Simulation summary

Task: estimate the r²SCAN result for beryllium cadmium telluride (Be<sub>3</sub>CdTe<sub>4</sub>) in P-43m.
Answer: softest optical mode frequency at q = 0 (negative if unstable) 65.95 cm^-1

Q: What does r²SCAN give for KCu3SSe in P3m1?
A: The softest optical mode frequency at q = 0 (negative if unstable) is 64.50 cm^-1, the orientationally averaged electronic relative permittivity ε<sub>r</sub>,∞ is 5.504 and the long-wavelength refractive index n<sub>∞</sub> averaged over polarisation directions is 2.346.

Task: estimate the SevenNet-l3i5 (machine-learned potential) result for W<sub>3</sub>VCN<sub>3</sub> in P3m1.
Answer: softest optical mode frequency at q = 0 (negative if unstable) -26.12 cm^-1

Task: estimate the HSE result for In3Ga2Al2Sb7 in I-4m2.
Answer: softest optical mode frequency at q = 0 (negative if unstable) 33.06 cm^-1

Task: estimate the HSE result for intermetallic Mo<sub>5</sub>Pt in Cmmm (using the V<sub>5</sub>Pt cell parameters).
Answer: softest optical mode frequency at q = 0 (negative if unstable) -107.8 cm^-1

Q: What does GGA-PBEsol give for Bi<sub>3</sub>GaAl<sub>2</sub>Rb<sub>3</sub>H<sub>3</sub> in R3 (ε = +3% along [1-100], all other strain components zero)?
A: The softest optical mode frequency at q = 0 (negative if unstable) is 45.14 cm^-1.

Q: What does PET-MAD-S 1.6 (machine-learned potential) give for Ta3ZrC4 in Pmmm?
A: The softest optical mode frequency at q = 0 (negative if unstable) is 68.07 cm^-1.

Task: estimate the optB88-vdW result for K2TiBr4Cl2 in I4/mmm.
Answer: softest optical mode frequency at q = 0 (negative if unstable) -38.68 cm^-1

Task: estimate the PET-MAD-S 1.6 (machine-learned potential) result for TiHf<sub>2</sub>SiC<sub>4</sub> in P3m1.
Answer: softest optical mode frequency at q = 0 (negative if unstable) 61.24 cm^-1, mean κ<sub>lat</sub> (T = 300 K) 35.45 W/(m·K), lattice thermal conductivity perpendicular to the c axis at 300 K 46.76 W/(m·K), κ<sub>L</sub>,c(300 K) 12.82 W/(m·K) and direction-averaged lattice contribution to the thermal conductivity at 300 K with every element isotopically pure 36.81 W/(m·K)

Task: estimate the MACE-MPA-0 (machine-learned potential) result for tungsten chromium silicide (W<sub>2</sub>Cr<sub>3</sub>Si) in Amm2.
Answer: softest optical mode frequency at q = 0 (negative if unstable) 93.71 cm^-1

Task: estimate the DFT-LDA result for ZrCaP<sub>2</sub>O<sub>8</sub> in P-3m1.
Answer: softest optical mode frequency at q = 0 (negative if unstable) -112.7 cm^-1

Q: What does r²SCAN give for mercury oxide (HgO<sub>2</sub>) in Pa-3 (10 GPa)?
A: The softest optical mode frequency at q = 0 (negative if unstable) is 15.49 cm^-1.

Task: estimate the HSE result for intermetallic W<sub>3</sub>Cr<sub>5</sub> in P4/mmm.
Answer: softest optical mode frequency at q = 0 (negative if unstable) 72.01 cm^-1

Task: estimate the GGA-PBEsol result for scandium ruthenium carbide (ScRu<sub>3</sub>C) in Pm-3m.
Answer: softest optical mode frequency at q = 0 (negative if unstable) 126.7 cm^-1, e-ph coupling constant 0.271 and 300 K electron mean free path 8.704 nm

Q: What does GGA-PBEsol give for Hf3SiC in Pm-3m?
A: The softest optical mode frequency at q = 0 (negative if unstable) is 36.58 cm^-1.

Q: What does GGA-PBEsol give for lanthanum copper arsenide (LaCuAs) in P6<sub>3</sub>/mmc (using the LaAgAs cell parameters)?
A: The softest optical mode frequency at q = 0 (negative if unstable) is 83.86 cm^-1.

Task: estimate the HSE result for gallium antimonide (Ga<sub>2</sub>Sb) in P6<sub>3</sub>/mmc (under uniaxial strain of +1.2% in the [0001] direction).
Answer: softest optical mode frequency at q = 0 (negative if unstable) -28.55 cm^-1

Task: estimate the r²SCAN result for AlGa<sub>3</sub>B<sub>3</sub>N<sub>7</sub> in R3m (8 GPa).
Answer: softest optical mode frequency at q = 0 (negative if unstable) 82.60 cm^-1, mean κ<sub>lat</sub> (T = 300 K) 12.14 W/(m·K), lattice thermal conductivity perpendicular to the c axis at 300 K 8.984 W/(m·K), κ<sub>L</sub>,c(300 K) 18.45 W/(m·K) and direction-averaged lattice contribution to the thermal conductivity at 300 K with every element isotopically pure 12.30 W/(m·K)

Q: What does BEEF-vdW give for LaClBrI in R3m?
A: The softest optical mode frequency at q = 0 (negative if unstable) is 58.60 cm^-1.

Q: What does GGA-PBEsol give for CuNO<sub>3</sub> in R-3c?
A: The softest optical mode frequency at q = 0 (negative if unstable) is 108.6 cm^-1.

Task: estimate the GGA-PBEsol result for CaNbP2 in R-3m.
Answer: softest optical mode frequency at q = 0 (negative if unstable) 156.9 cm^-1

Task: estimate the GGA-PBEsol result for Ta2CSi in Pmc21.
Answer: softest optical mode frequency at q = 0 (negative if unstable) 49.76 cm^-1, e-ph coupling constant 0.646 and 300 K electron mean free path 3.542 nm

Task: estimate the r²SCAN result for calcium lead titanium oxide (CaPbTi<sub>2</sub>O<sub>6</sub>) in Pmm2.
Answer: softest optical mode frequency at q = 0 (negative if unstable) 83.88 cm^-1, mean κ<sub>lat</sub> (T = 300 K) 3.875 W/(m·K) and direction-averaged lattice contribution to the thermal conductivity at 300 K with every element isotopically pure 3.885 W/(m·K)

Task: estimate the GGA-PBEsol result for ordered Cd<sub>0.5</sub>Hg<sub>0.5</sub>S<sub>0.5</sub>Te<sub>0.5</sub> in Cm (+2.4% shear deformation between [010] and [001]).
Answer: softest optical mode frequency at q = 0 (negative if unstable) 21.62 cm^-1

Task: estimate the r²SCAN result for cesium iridium selenide (CsIrSe<sub>2</sub>) in P-3m1.
Answer: softest optical mode frequency at q = 0 (negative if unstable) 53.70 cm^-1, orientationally averaged electronic relative permittivity ε<sub>r</sub>,∞ 8.974 and long-wavelength refractive index n<sub>∞</sub> averaged over polarisation directions 2.996

Task: estimate the GGA-PBEsol result for CuAg<sub>2</sub>SbTe<sub>4</sub> in I-42m (under uniaxial strain of -1% in the [100] direction).
Answer: softest optical mode frequency at q = 0 (negative if unstable) 37.14 cm^-1

Q: What does r²SCAN give for wurtzite CdS in P6<sub>3</sub>mc (+2.25% shear deformation between [0001] and [1-100])?
A: The softest optical mode frequency at q = 0 (negative if unstable) is 41.96 cm^-1, the mean κ<sub>lat</sub> (T = 300 K) is 13.39 W/(m·K), the lattice thermal conductivity perpendicular to the c axis at 300 K is 13.23 W/(m·K), the κ<sub>L</sub>,c(300 K) is 13.72 W/(m·K) and the direction-averaged lattice contribution to the thermal conductivity at 300 K with every element isotopically pure is 14.05 W/(m·K).
Experimentally, unstrained CdS (P63mc) has a thermal conductivity of 16 W/(m K) (300 K) and a thermal conductivity of 20 W/(m K) (along c, 300 K). Experimentally, unstrained CdS (greenockite, P63mc) has a thermal conductivity of 14 W/(m K) (in the basal plane).

Q: What does GGA-PBEsol give for potassium copper carbide (KCuC<sub>2</sub>) in P4<sub>2</sub>/mmc?
A: The softest optical mode frequency at q = 0 (negative if unstable) is 43.03 cm^-1.

Task: estimate the HSE06+D3 result for IBrCl<sub>2</sub> in P-1.
Answer: softest optical mode frequency at q = 0 (negative if unstable) 34.16 cm^-1

Q: What does HSE give for GaAlB3N5 in R3m?
A: The softest optical mode frequency at q = 0 (negative if unstable) is 131.0 cm^-1.

Task: estimate the GGA-PBEsol result for CdAg<sub>2</sub>SiS<sub>4</sub> in Pmn2<sub>1</sub> (+3.6% shear deformation between [010] and [100]).
Answer: softest optical mode frequency at q = 0 (negative if unstable) 33.20 cm^-1

Q: What does PET-MAD-S 1.6+D3(BJ) (machine-learned potential) give for In2BSb3 in P3m1?
A: The softest optical mode frequency at q = 0 (negative if unstable) is 21.87 cm^-1.